Simulation summary

Formula; Symmetry; Case; Functional; Remark; Result; measured
Ni2PbGa2; P63/mmc; constrained to the Pt2PbGa2 lattice; PBEsol+DMFT; -; "largest lasting moment of a d shell in the paramagnet 0.062 μB; largest instantaneous moment of a d shell 0.991 μB; mass enhancement of the quasiparticles 1.233"; -
CsRbWO4; I-4; -; r2SCAN; doubtful; hole mass (harmonic mean over directions) 8.389 m_e; -
stannite-type Cu2HgSiTe4; -; -; PBEsol+D3; doubtful: the gap is so narrow that the bands may be crossed or inverted; calculated smallest direct gap 0.051 eV; -
Kr; Fm-3m; at 4 GPa; HISS; -; calculated band gap 9.63 eV; Kr (solid, Fm-3m) at ambient pressure: band gap = 11.7 eV
FeB; Pnma; moments alternating up-down-up-down; MS1; -; net moment 0.00 μB per atom; FeB (FeB type, Pnma): saturation moment per atom = 0.56 μB (bulk magnetic measurements)
YInCu2O2Se2; P4mm; -; HSE06; -; density of states within about 0.2 eV of the Fermi level 0.101 states/eV per atom; -
WNi3AlGa; P4mm; -; PET-OMat-S (machine-learned potential); -; bulk modulus 183 GPa; -
Ba2TlPCl2; P-6m2; -0.75% uniaxial strain along [1-100]; PBE0@PBE; -; calculated smallest direct gap 2.024 eV; -
ZnAl2SnN4; Pm; biaxially strained by -1% in the (001) plane; PBEsol; -; "energy relative to the unstrained cell 2.826 meV/atom; mean in-plane stress, positive in tension -3.443 GPa"; -
MgIn2Se4; I-4; -; LDA; doubtful: it includes the strain energy of another functional's geometry; energy of formation -0.74 eV per atom; -
Zr4CdC2As; P-6m2; -; SevenNet-0 (machine-learned potential); -; "shear modulus (Hill average) 46.60 GPa; Young's modulus (Hill average) 124.9 GPa; elastic constant C11 188.5 GPa; elastic constant C12 95.54 GPa; elastic constant C13 102.0 GPa; elastic constant C33 193.6 GPa"; -
Y2Mn3CoSi4; P-4m2; -; PET-OMat-S (machine-learned potential); -; volume 15.4 Å³ per atom; -
MgTaCu4; F-43m; biaxially strained by -0.75% in the (001) plane; r2SCAN; -; "density 9.438 g/cm³; mean distance to the nearest neighbour 2.554 Å; shortest distance from Ta to its first shell of neighbours 2.835 Å; longest distance from Ta to its first shell of neighbours 2.972 Å; strain normal to the (001) plane 0.788 %"; -
Cs2IrF6; Fm-3m; -; CHGNet 0.3.0 (machine-learned potential); -; volume 21.9 Å³ per atom; Cs2IrF6 (P-3m1): volume = 18.78 Å³/atom (296 K, diffraction)
Cd4Zn3S6Se; R3m; -; Stillinger-Weber (force field); -; "shear modulus (Hill average) 37.88 GPa; Young's modulus (Hill average) 97.07 GPa; elastic constant C11 130.0 GPa; elastic constant C12 47.67 GPa; elastic constant C13 44.69 GPa; elastic constant C33 131.6 GPa"; -
NbV5; P-3m1; [0001] axis strained uniaxially by -1%; PBEsol; -; calculated band gap 0.00 eV; -
Mg3CdN2O; P4/mmm; -; TM; -; volume 11.7 Å³ per atom; -
C2H8CdI2N4Te2; P21/c; -; rVV10; -; volume 17.8 Å³ per atom; -
ordered In0.5Al0.5Te; R-3m; -; SevenNet-0 (machine-learned potential); -; "shear modulus (Hill average) 17.21 GPa; Young's modulus (Hill average) 43.83 GPa; elastic constant C11 58.00 GPa; elastic constant C12 15.80 GPa; elastic constant C13 23.58 GPa; elastic constant C33 47.89 GPa"; -
MnFePtNi5; Amm2; -; r2SCAN; -; "density of states within about 0.2 eV of the Fermi level 0.454 states/eV per atom; spin polarisation near the Fermi level -39.82 %; largest spin moment on one atom 3.682 μB"; -
C6H4BrAsO2; P1; pressure: 2 GPa; HSE06+D3; -; "density 2.550 g/cm³; mean distance to the nearest neighbour 1.241 Å; mean distance from the As site to its 3 nearest neighbours 2.014 Å"; -
NbWSe5; P21/m; biaxially strained by +1.6% in the (100) plane; GFN1-xTB (tight binding); -; volume 18.8 Å³ per atom; -
Hg2Mg5S7; I-4m2; -; r2SCAN; -; elastic Debye temperature 261.5 K; -
ZnIn2SnP4; Pmm2; -; PBEsol; -; volume 23.9 Å³ per atom; -